Calculated properties

Task: estimate the DFT (LDA) result for AlSbSeTe₂ in R3m, No. 160 (remark: doubtful).
Answer: density of states within about 0.2 eV of the Fermi level 0.038 states/eV per atom

Q: What does revTPSS give for TaWRu3Co3 in P4mm (+1.5% biaxial strain in the (001) plane)?
A: The computed band gap is 0.00 eV.

In the lab, C (R-3m) shows a = 2.461, c = 10.064 Å (graphite β, rhombohedral, 298 K). In the lab, C (graphite, P63/mmc) shows a density of 2.22 g/cm³ (theoretical density).
Task: estimate the rev-vdW-DF2 result for rhombohedral graphite (carbon) in R3̄m, No. 166.
Answer: lattice constant a 2.466 Å, lattice constant c 9.944 Å, density 2.286 g/cm³ and mean distance to the nearest neighbour 1.424 Å

Q: What does DFT-PBEsol give for BrMn₂P in R3̄m, No. 166?
A: The computed band gap is 0.59 eV.

In the lab, CdTe (wurtzite, P63mc) shows a band gap of 1.53 eV (nanostructure, micro-photoluminescence).
Q: What does DFT (r2SCAN) give for wurtzite cadmium(II) telluride in P6₃mc, No. 186?
A: The computed smallest direct gap is 1.106 eV.

Task: estimate the PET-OMat-S+D3(BJ) (machine-learned potential) result for CsReN2F2 in C2/c (+1% uniaxial strain along [100]).
Answer: volume 19.3 Å³ per atom

Q: What does DFT (r2SCAN) give for Cd₃O₈Sc₂Sn in Cm, No. 8?
A: The mean electron effective mass is 0.33 electron masses.

Task: estimate the DFT (LDA) result for AgCu₂Sn in Pm, No. 6 (+0.8% strain applied along the [010] axis).
Answer: density of states within about 0.2 eV of the Fermi level 0.239 states/eV per atom, energy relative to the unstrained cell 0.251 meV/atom and uniaxial stress, positive in tension 0.586 GPa